Compound	Space group	System	measured	Functional	Result
niobium(V) oxide	Pmm2, No. 25	(010) plane strained biaxially by +0.8%	unstrained Nb2O5 (C2/c): volume 11.91 Å³/atom (diffraction)	GGA-PBEsol	V/N 12.4 A^3/atom
Ga3Sc4BN8	Pm, No. 6	external pressure of 3 GPa	-	PET-OMat-S (machine-learned potential)	V/N 12.1 A^3/atom
theta-CuGa2	P4/mmm	-	-	PET-OMat-S (machine-learned potential)	min. optical phonon freq. at Γ (imag. as negative) 55.57 cm-1
Ti2HfC2N	P-3m1, No. 164	-	-	GGA-PBEsol	V/N 10.5 A^3/atom